Calculated properties

crystal	space group	case	method	remark	result	experiment
Zn2GeO4	Cmmm	in the Zn2SnO4 lattice	r²SCAN	-	lowest optical phonon frequency at Γ (imaginary shown as negative) -105.0 cm-1	-
KInSe	Cmcm	-	PET-MAD-S 1.6 (machine-learned potential)	-	bulk modulus B 27 GPa	-
Rb2SeCl4I2	I4/m	-	GGA-PBEsol	-	electron band mass 0.33 m₀	-
LaRuNiP2	I-4m2	-	r²SCAN	-	basal-plane ρe-ph at room temperature 119.1 μΩ·cm; c-axis resistivity due to electron-phonon scattering at room temperature 217.1 μΩ·cm; electron-phonon mass enhancement parameter λ 1.002; mean free path of electrons at room temperature 1.798 nm	-
Ti2MoZn	Fm-3m	-	HSE	doubtful: it includes the strain energy of another functional's geometry	ΔEf -0.14 eV atom⁻¹	-
CaSb2	P21/m	-	r²SCAN	-	mean atomic volume 29.5 Å3/atom	-
ZrCu2Ga	Fm-3m	-	optB88-vdW	-	ΔEf -0.28 eV atom⁻¹	-
Fe3PbGe2	P-6m2	-	HSE	-	density of states within about 0.2 eV of the Fermi energy 0.309 states/eV per atom; spin polarization near the Fermi level 8.65 %; maximum atom-resolved spin moment 3.029 μ_B	-
Ra2LaPO6	Fm-3m	-	optB88-vdW	-	mean atomic volume 14.5 Å3/atom	-
Ga4TeS3H4	P1	-	r²SCAN+D3(BJ)	-	volumetric mass density 3.471 g/cc; average nearest-neighbor distance 1.831 Å; a-axis length 3.714 Å; cell parameter along the b axis 6.384 Å; c lattice constant 10.76 Å; mean bond length at the S site for 3-fold coordination 2.354 Å	-
ordered MnAs1.5P2.5	P1	-	r²SCAN	-	a-axis length 5.256 Å; cell parameter along the b axis 5.985 Å; c lattice constant 5.993 Å; volumetric mass density 5.156 g/cc; average nearest-neighbor distance 2.271 Å	-
cubic BaF2	Fm-3m	relaxed from C2/m	BLYP	-	mean atomic volume 20.9 Å3/atom	volume 19.86 Å³/atom (diffraction)
AgAuAl2S4	I-4	-	B1WC	-	theoretical energy band gap 2.42 eV	-
ordered AlAs0.25Sb0.75	Amm2	external pressure of 1 GPa	r²SCAN	-	lowest optical phonon frequency at Γ (imaginary shown as negative) 53.16 cm-1; κl,avg (300 K) 41.09 W/(m·K); κl,avg (300 K, no isotope scattering) 42.12 W/(m·K)	-
Mo2NiGa	F-43m	-	HSE	doubtful: a missing or small moment may come from starting with too little spin, or none	density of states within about 0.2 eV of the Fermi energy 0.668 states/eV per atom; mean magnitude of the group velocity on the Fermi surface 3.508 10⁵ m/s	-
Cu2CoCrO4	C2/m	under biaxial strain of +1.2% in the (001) plane	GGA-PBEsol	-	highest phonon frequency at q = 0 for the cell used in the calculation 716.9 cm-1; maximum atom-resolved spin moment 2.384 μ_B; E_strain 2.143 meV per atom; mean biaxial stress (tension positive) 2.814 GPa	-
Ir6Zn3AlGa2	Immm	-	r²SCAN	-	mean atomic volume 13.6 Å3/atom	-
Ga4Se3S2	C2/m	-	r²SCAN	-	density of states within about 0.2 eV of the Fermi energy 0.188 states/eV per atom	-
NbTa2Ge2Si4	C222	-	DFT-LDA	-	density of states within about 0.2 eV of the Fermi energy 0.373 states/eV per atom	-
CaScTeSe	R3m	on the lattice of CaYTeSe	r²SCAN	-	intrinsic resistivity at 300 K 62.6 μΩ·cm	-
Rb4SSe	P4/mmm	-	MS-B86bl	-	ΔEf -1.05 eV atom⁻¹	-
Hf3Cu2Ag	Cmm2	-	GGA-PBEsol	-	bulk modulus B 137 GPa	-
CrAu3	Pm-3m	-	GGA-PBEsol	-	mean atomic volume 16.5 Å3/atom	-
elpasolite Cs2AgBiCl6	-	-	HSE06@PBE	-	theoretical Eg (direct) 3.875 eV	-
In3P2As	Pmn2_1	-	r²SCAN	-	ΔEf -0.38 eV atom⁻¹	-
ZrV5	Cmmm	-	HSE	doubtful: it relaxed to a cell whose proportions differ from the given one's by over 8%	ΔEf 0.17 eV atom⁻¹	-
BaTiAs2	P6_3/mmc	-	HSE	-	lowest optical phonon frequency at Γ (imaginary shown as negative) 66.63 cm-1	-
Ba2P	Fm-3m	-	HSE	-	lowest optical phonon frequency at Γ (imaginary shown as negative) 80.63 cm-1	-
InGaAlVAs4	Pm	ε = +2.4% along [100], all other strain components zero	r²SCAN0	-	maximum atom-resolved spin moment 2.030 μ_B; E_strain 5.179 meV per atom; uniaxial stress (tension positive) 2.820 GPa	-
ordered Sc2In0.5Al0.5	P-6m2	sheared by +1.5% between the [0001] and [1-100] axes	r²SCAN	-	lowest optical phonon frequency at Γ (imaginary shown as negative) 80.71 cm-1	-
ordered Cd0.2Zn0.8S0.6Te0.4	R3m	external pressure of 1 GPa	r²SCAN+rVV10+SOC	-	theoretical energy band gap 0.54 eV	-
TiRu2RhAl2	Cmmm	uniaxial strain ε = +1.2% along [010]	HSE	-	density of states within about 0.2 eV of the Fermi energy 0.240 states/eV per atom; E_strain 1.820 meV per atom; uniaxial stress (tension positive) 3.660 GPa	-